hexagonal diamond Si / GFN1-xTB (tight binding) / volume: 22.0 Å³/atom; vs lab value: Si (Fd-3m): volume = 20.02 Å³/atom (diffraction)
Br6PdTl2 (Fm-3m, #225) / rMS-RPBEl / volume: 35.2 Å³/atom
MgAg2ZrSe4 (I-42m) / DFT (LDA) / volume: 26.0 Å³/atom
VRhIn (P4/nmm) / optPBE-vdW / volume: 17.0 Å³/atom
Pd6CuAu2Zn3 (Cmmm), at 20 GPa / PET-OMat-S (machine-learned potential) / volume: 13.6 Å³/atom
Bi5O12SbW (P1, #1), +1.5% (010) biaxial strain / DFT-PBEsol / volume: 15.3 Å³/atom
tetragonal GaMn3, ε_[001] = -2%, uniaxial / r2SCAN+rVV10 / volume: 13.0 Å³/atom
Mg6PbO8 (Fm-3m) / DFT-PBEsol / volume: 10.7 Å³/atom